Simulation summary

## BiGa2InO6 (space group R3, no. 146)
MACE-MPA-0+D3(BJ) (machine-learned potential) results
formation energy per atom: -1.81 eV per atom

## MgZn4S5 (space group I-4m2)
MACE-MPA-0 (machine-learned potential) results
Voigt–Reuss–Hill shear modulus: 27.58 GPa
VRH Young's modulus: 72.86 GPa
elastic stiffness coefficient c11: 116.1 GPa
elastic stiffness coefficient c12: 28.96 GPa
elastic stiffness coefficient c13: 57.35 GPa
elastic stiffness coefficient c33: 90.61 GPa

## GeMgN2 (space group P3m1, no. 156)
GW (G0W0@PBE) results
calculated bandgap: 1.30 eV
expt.: GeMgN2 (Pna21): band gap = 4.28 eV (film, optical transmittance)

## Mn3Ge (space group Pm-3m)
AM05 results
density of electronic states g(E) within roughly 0.2 eV on either side of the Fermi level: 1.114 states/eV per atom
⟨v_F⟩: 1.904 10⁵ m/s
spin polarisation in the vicinity of the Fermi level: 62.78 %
largest atomic spin magnetic moment: 1.652 μB
total energy with respect to the P63/mmc structure: 25.64 meV/atom
expt.: ordered moment = 0.87 μB (powder, for Mn, saturation magnetisation per Mn)